Relaxed structures from a DFT study of GaP (F-43m) with Ge on 6.25% of the P sites (1.5×10²¹ cm⁻³); periodic array of neutral dopants, at the undoped r2SCAN lattice

They can include metastable forms, forms that only their symmetry keeps from distorting, and reference structures, such as a clean host or a free molecule. Many lattices were held, and may come from another functional.

A doped cell (Ga16GeP15), relaxed in r2SCAN on the undoped crystal's lattice:
{"group": "I-43m", "cell": {"a": 10.904}, "sites": [["Ga", "8c", 0.1268, 0.1268, 0.8732], ["Ga", "24g", 0.1243, 0.1243, 0.3745], ["Ge", "2a", 0, 0, 0], ["P", "6b", 0, 0, 0.5], ["P", "24g", 0.0005, 0.2511, 0.7489]]}
